First-principles data

Crystal; Symmetry; Case; Functional; Remark; Mean atomic volume [Å³/atom]; experiment
SnPtO4; Cmmm, no. 65; -; r²SCAN+D3(BJ); -; 11.4; -
MnFe2Ni; P4/mmm, no. 123; -; MEAM (force field); -; 11.8; -
Pd2Ge; P4/nmm; -; PET-MAD-S 1.6 (machine-learned potential); -; 15.5; -
Zr3CN2; P-6m2; -; PET-OMat-S (machine-learned potential); -; 12.5; -
In6PSb5; Pmmm, no. 47; -; r²SCAN; -; 25.9; -
Mg2Pb3S3Se2; Imm2, no. 44; under an applied pressure of 8 GPa; GGA-PBEsol; -; 21.3; -
ZnSc2GeN4; I-42m, no. 121; -; HSE06; -; 13.0; -
Zr6PdSn; P3, no. 143; -; PET-OMAD-S (machine-learned potential); -; 20.6; -
Hf3B2N; P-3m1, no. 164; uniaxial strain ∥ [0001]: +2.4%; PET-OMat-S (machine-learned potential); -; 13.4; -
calcium metavanadate; C2/m, no. 12; -; HSE06; -; 15.1; -
CuGaSi2O6; R3, no. 146; ε_biax = +2% in the (0001) plane; SevenNet-l3i5 (machine-learned potential); -; 9.3; -
Ta2W6NbCo; Amm2, no. 38; -; r²SCAN+rVV10; -; 15.9; -
Bi2SbS4; Imma, no. 74; uniaxial strain ∥ [100]: -1%; GGA-PBEsol; -; 25.8; -
ReMoO6; P4/mmm; -; GGA-PBEsol; -; 13.5; -
ZrTaV4; Pmma, no. 51; -; r²SCAN; -; 15.7; -
Ca4N2Se; Cmcm, no. 63; under an applied pressure of 5 GPa; GGA-PBEsol; -; 18.1; -
Ba3Ta2CrO9; P-3m1, no. 164; -; r²SCAN; -; 13.3; -
Ga2S2Te; I4_1md, no. 109; -; SevenNet-0 (machine-learned potential); -; 27.1; -
Nb5Ta4Co; P4/mmm, no. 123; -; GGA-PBEsol; -; 16.8; -
MnNi5; P-62m, no. 189; ε_biax = -2.25% in the (0001) plane; r²SCAN; doubtful; 10.6; -
copper(I) dicyanamide; Pnma, no. 62; under an applied pressure of 4 GPa; GGA-PBEsol; -; 11.2; -
FePt2Ga; I4/mmm; +1% uniaxial strain along [001]; GGA-PBEsol; -; 14.0; -
Ba2OTe; P4/nmm, no. 129; ε_biax = -2% in the (001) plane; r²SCAN; -; 31.3; unstrained Ba2OTe (P4/nmm): volume 31.49 Å³/atom (200 K, diffraction)
strontium monoaluminate; P2_1/m, no. 11; -; HSE06; -; 11.1; SrAl2O4 (P21): volume 13.71 Å³/atom (diffraction)